{"compound": "InYAl₂N₄(11-20)", "space_group": "P3m1, No. 156", "system": "8.5 Å film", "method": "DFT-PBEsol", "electron affinity [eV]": 3.1}
{"compound": "Y₂ScTl₉", "space_group": "P-3m1, No. 164", "method": "MACE-MPA-0 (machine-learned potential)", "formation energy [eV/atom]": -0.2}
{"compound": "NiAl3", "space_group": "C2/m", "system": "(010) surface, 8.3 Å film", "method": "DFT-r2SCAN", "density of states within about 0.2 eV of the Fermi level [states/eV per atom]": 0.380}
{"compound": "BiSbSeTe2", "space_group": "P1", "system": "Sn substituting for Bi (next to 4 Se and 2 Te), 1 in 6", "method": "PBE+D3(BJ)", "calculated gap between filled and empty levels [eV]": 0.000}
{"compound": "PbBr2", "space_group": "P63mc", "system": "neutral Br vacancy (site 1 of 2), 24-atom cell, Br-rich", "method": "DFT (LDA)", "formation energy [eV]": 3.1}
{"compound": "TaSiC2", "space_group": "P63mc", "method": "RPBE", "density of states within about 0.4 eV of the Fermi level [states/eV per atom]": 0.341}
{"compound": "t-HfO₂", "method": "SevenNet-l3i5 (machine-learned potential)", "volume [Å³/atom]": 11, "measured": "HfO2 (P21/c): volume 11.53 Å³/atom (diffraction)"}
{"compound": "wurtzite InN", "space_group": "P63mc", "system": "(11-20) surface, 3.6 Å film", "method": "DFT-r2SCAN", "ionization potential [eV]": 5.6}